MgNiFe4O8 (space group F-43m) was studied in PET-OMat-S (machine-learned potential), where its bulk modulus equals 46 GPa.
Within PBEsol, γ-nickel is found to have a bulk modulus of 227 GPa. In experiments on it, the bulk modulus is 186 GPa (isothermal).
Pb3ZrTi2O9 (space group Pmm2, orthorhombic) was studied in MACE-MPA-0 (machine-learned potential) (remark: doubtful: it relaxed to a cell whose proportions differ from the given one's by over 8%), where its bulk modulus equals 67 GPa.
Within SevenNet-l3i5 (machine-learned potential), gadolinium orthogallate (space group C2/m, monoclinic) is found to have a bulk modulus of 132 GPa.
Within PET-OMat-S (machine-learned potential), CdMn2GeO6 (space group P-3m1, trigonal) (remark: doubtful: it relaxed to a cell whose proportions differ from the given one's by over 8%) is found to have a bulk modulus of 137 GPa.
PbSiC2 (space group P3m1, trigonal) was studied in MACE-MPA-0 (machine-learned potential), where its bulk modulus equals 159 GPa.
Within MACE-MPA-0+D3(BJ) (machine-learned potential), HfZr3S8 (space group C2/c) is found to have a bulk modulus of 85 GPa.
Sn2SSe (space group P4/mmm) was studied in SevenNet-l3i5 (machine-learned potential), where its bulk modulus equals 54 GPa.
Within optB88-vdW, SiGe (space group Cm) is found to have a bulk modulus of 71 GPa.
Within MACE-MPA-0 (machine-learned potential), Na3LiI4 (space group P-43m, cubic) is found to have a bulk modulus of 13 GPa.
Within LDA, nickelous oxide (space group F-43m, cubic) is found to have a bulk modulus of 189 GPa. As measured, NiO (Fm-3m) has a bulk modulus of 191 GPa.
GeSSe (space group P3m1, trigonal) was studied in r2SCAN+D3(BJ), where its bulk modulus equals 40 GPa.
Within PET-OMAD-S (machine-learned potential), Ni2NH (space group P-4m2, tetragonal) is found to have a bulk modulus of 176 GPa.
Within MACE-MPA-0 (machine-learned potential), vacancy-ordered double perovskite Rb2PtBr6 (space group Fm-3m) is found to have a bulk modulus of 12 GPa.
Within GFN1-xTB (tight binding), Ti4NbN5 (space group R-3m, rhombohedral) is found to have a bulk modulus of 233 GPa.
Within SevenNet-l3i5 (machine-learned potential), Ca5OTe4 (space group I4/mmm, tetragonal) is found to have a bulk modulus of 34 GPa.
Within PET-OMAD-S (machine-learned potential), HfNb2Si6 (space group C222, orthorhombic) is found to have a bulk modulus of 153 GPa.
ZnSnAs2 (space group P-4m2) was studied in SevenNet-l3i5 (machine-learned potential), where its bulk modulus equals 51 GPa.
Hf3ZrCN3 (space group Pm, monoclinic) was studied in PET-OMAD-S (machine-learned potential), where its bulk modulus equals 227 GPa.
Within PET-MAD-S 1.6 (machine-learned potential), GeSi9C4 (space group Cm, monoclinic) is found to have a bulk modulus of 133 GPa.
Within PBE, AlInN2 (space group P4/nmm) is found to have a bulk modulus of 178 GPa.
Within PET-MAD-S 1.6 (machine-learned potential), ZrTi2Zn2Sn2 (space group Fmmm, orthorhombic) is found to have a bulk modulus of 104 GPa.
niobium(III) nitride (space group Fm-3m, cubic) was studied in r2SCAN, where its bulk modulus equals 326 GPa. Measurements on it find a bulk modulus of 348 GPa.
TaW2Co2 (space group I4/mmm) was studied in EAM (force field), where its bulk modulus equals 203 GPa.